How well do first-principles methods describe FePb2C6N6 (P-3)?

Lattice constant c: calculated: r2SCAN+rVV10 5.27 Å | expt.: 5.453 Å (Rietveld refinement of X-ray and neutron powder diffraction)
Lattice constant a: calculated: r2SCAN+rVV10 7.12 Å | expt.: 7.135 Å (Rietveld refinement of X-ray and neutron powder diffraction)